r2SCAN+rVV10 predicts that W₄Te₃Se₉ (space group P1) has a cell volume per atom of 22 Å^3/atom. DFT-r2SCAN predicts that InGa₃AlP₅ (space group Imm2) has a ΔEf of -0.5 eV/atom. r2SCAN+SOC gives the (110) surface of HfZr3N4 (space group P4/mmm) (4.5 Å film) (remark: doubtful: it includes the strain energy of another functional's geometry) a γ_surf of 1.6 J/m2. r2SCAN+SOC gives Pt₃Cu₄ (001) (space group C2/m) (12.2 Å slab) (remark: doubtful: it includes the strain energy of another functional's geometry) a γ_surf of 2.1 J/m2. vdW-DF-cx gives Ca substituting for Na in NaGaSi (space group P-3m1) (1 in 18) (remark: doubtful: it includes the strain energy of another functional's geometry) a substitution energy E_sub of -1.1 eV. DFT-r2SCAN gives WCo₂Ni (space group P4/mmm) a unit-cell edge length a of 3.622 Å and a c of 3.469 Å. r2SCAN+SOC gives LiCuAg3Zn4 (space group Imm2) a calculated energy band gap of 0.0 eV. DFT-HSE06 gives a Si dopant on a W site in SrWO₄ (space group C2/c) (substituted fraction x = 1/4) a substitution energy E_sub of 3.6 eV. PET-MAD-S 1.6 (machine-learned potential) predicts that Pb₃GeSi₁₄C₂ (space group Pm) has a bulk modulus B of 77 GPa. DFT-r2SCAN gives Ir2Zn2B (space group P4/mbm) a ΔEf of -0.3 eV/atom. rev-vdW-DF2 predicts that the neutral S vacancy (site 3 of 10) in NbW₄S₁₀ (space group Cm) (simulation box of 30 atoms) has a density of states N(E) averaged over approximately EF ± 0.4 eV of 0.278 states/eV per atom. MEAM (force field) predicts that PdCu₃ (space group I4/mmm) has a cell volume per atom of 12 Å^3/atom. Experimentally, PdCu3 (P4/mmm) has a volume of 12.50 Å³/atom (diffraction). DFT-PBEsol gives VNbO₄ (space group C2/c) a cell volume per atom of 10 Å^3/atom. DFT-HSE06 gives Zr₄AlAs (space group P4/mcc) a calculated energy band gap of 0.0 eV. DFT (LDA) gives the (11-20) surface of LiTaO2 (space group P63/mmc) (7.2 Å film) an E_vac − E_VBM of 3.1 eV. MS-PBEl predicts that TaSeS (space group Cm) (remark: doubtful: it includes the strain energy of another functional's geometry) has a ΔEf of -0.8 eV/atom.